Calculations on BST50 (Cm) (under biaxial strain of -2% in the (001) plane) with PBEsol yield a volume per atom of 12.1 Å^3/atom.
With PET-OMAD-S (machine-learned potential), we obtain for HfTaTi2Si4 (Pm) a frequency of the lowest Γ-point optical mode (negative values denote imaginary frequencies) of 118.9 cm^-1.
Calculations on θ-Al2Cu (I4/mcm) (under biaxial strain of +3% in the (001) plane) with PBEsol yield a total energy per atom referenced to zero strain of 16.39 meV atom⁻¹ and a ⟨σ∥⟩ (tension positive) of 6.018 GPa.
With WC, we obtain for AuZr2 (I4/mmm) a DOS within ~0.2 eV of EF of 0.527 states/eV per atom.
With PBE, we obtain for Pb2SnHfO6 (P4mm) a volume per atom of 14.4 Å^3/atom.
Calculations on InGa5SbAs5 (P3m1) with PBEsol yield an enthalpy of formation of -0.24 eV atom⁻¹.
With LDA, we obtain for Zr2N2O (I4/mmm) (remark: doubtful: it includes the strain energy of another functional's geometry) an enthalpy of formation of -2.44 eV atom⁻¹.
Calculations on In2TeSe (P4/mmm) with rev-vdW-DF2 yield a volume per atom of 26.4 Å^3/atom.
Calculations on Mg2LaTaO6 (R-3) (-1% biaxial strain in the (0001) plane) with optB88-vdW (remark: doubtful) yield a mh* (harmonic average over directions) of 1.700 m0.
Calculations on TiZrGe2 (Cmmm) (at p = 5 GPa) with PBEsol yield a DOS within ~0.2 eV of EF of 0.494 states/eV per atom and a ⟨vF⟩ of 3.523 10⁵ m/s.
With GW (G₀W₀@PBE), we obtain for YScGaN3 (P3m1) a computed bandgap energy of 1.58 eV.
With r2SCAN+SOC, we obtain for InGaPAs (P-4m2) (remark: doubtful: it includes the strain energy of another functional's geometry) an enthalpy of formation of -0.40 eV atom⁻¹.
With GLLB-SC, we obtain for ScGaO3 (R32) (at p = 4 GPa) an electron band mass of 0.45 m0.
With PBEsol, we obtain for Sr2TiSnO6 (Amm2) (on the lattice of Ba2TiSnO6) an electron band mass of 0.48 m0.
Calculations on wurtzite GaN (P63mc) (+2.4% biaxial strain in the (11-20) plane, other dimensions held) with PBE (remark: doubtful) yield an ε(0) of 12.0. When unstrained GaN (hexagonal, P63mc) is measured, the static permittivity is 9 (298 K).
With PET-OMAD-S (machine-learned potential), we obtain for Zn3Al2Ge3N8 (Cmm2) a volume per atom of 11.3 Å^3/atom.
Calculations on Al3GaSe6 (R3) with MACE-MPA-0+D3(BJ) (machine-learned potential) (remark: without LO-TO splitting) yield a top zone-centre optical mode of 313 cm^-1.
Calculations on Sc3GaN4 (R-3m) (in the Sc3InN4 lattice) with PBEsol yield an elastic stiffness coefficient c33 of 363.4 GPa and an elastic stiffness coefficient c44 of 65.56 GPa.
Calculations on Ti4Hf4CN7 (Amm2) with PBEsol yield an enthalpy of formation of -1.78 eV atom⁻¹.
With PBE, we obtain for cubic perovskite CaSnO3 (Pm-3m) an electron band mass of 0.20 m0.
Calculations on AuHgSn8 (C222) (-1.6% strain applied along the [100] axis) with vdW-DF2 yield a computed bandgap energy of 0.00 eV.
Calculations on Ge2SiC (P3m1) (at 1.5 GPa) with r2SCAN+rVV10 yield a DOS within ~0.2 eV of EF of 0.371 states/eV per atom and a ⟨vF⟩ of 6.977 10⁵ m/s.
Calculations on Hf2Zr2S3Se5 (P3m1) with PBE (remark: doubtful: the gap is so narrow that the bands may be crossed or inverted) yield a computed direct band gap of 0.857 eV.
With PBEsol, we obtain for Ta2IrCo5 (Amm2) a bulk elastic modulus of 287 GPa.
With WC, we obtain for beta-copper aluminum oxide (under biaxial strain of +2% in the (010) plane) (remark: doubtful) a mh* (harmonic average over directions) of 8.890 m0. In the lab, unstrained CuAlO2 (delafossite 3R, R-3m) shows a hole mass of 0.9 m_e (single crystal, in the basal plane, 300 K, ARPES).
Calculations on CuPt-ordered In2AsSb (under biaxial strain of +1% in the (10-10) plane) with PBEsol (remark: doubtful) yield a DOS within ~0.2 eV of EF of 0.037 states/eV per atom.
Calculations on Cu2CdSnO4 (P312) (under biaxial strain of +1% in the (10-10) plane) with PBEsol yield a DOS within ~0.4 eV of EF of 0.176 states/eV per atom, a total energy per atom referenced to zero strain of 2.002 meV atom⁻¹ and a ⟨σ∥⟩ (tension positive) of 2.329 GPa.
Calculations on TaNb2AsO10 (Pm) with PBEsol yield a volume per atom of 13.2 Å^3/atom.
With PBE, we obtain for HfZr3O8 (P-42m) a crystallographic density Dx of 7.000 g/cm3 and a mean distance to the closest neighbouring atom of 2.071 Å.
Calculations on 1T-HfS2 (P-3m1) (+2.25% shear strain between [1-100] and [11-20]) with PET-OMAD-S+D3(BJ) (machine-learned potential) (remark: without LO-TO splitting) yield a top zone-centre optical mode of 336 cm^-1. As measured, unstrained HfS2 (P-3m1) has a highest zone-centre phonon of 336 cm⁻¹ (single crystal, Raman scattering).
With PBE, we obtain for Pb2HfTiO6 (P4mm) (remark: without LO-TO splitting) a top zone-centre optical mode of 747 cm^-1.
With PBE, we obtain for Ba2HfZrO6 (P4/mmm) a crystallographic density Dx of 7.082 g/cm3, a mean distance to the closest neighbouring atom of 2.278 Å, a length of lattice vector a of 4.218 Å, a length of lattice vector c of 8.439 Å and a ⟨d⟩ from the Ba site to its 12 NNs of 2.983 Å.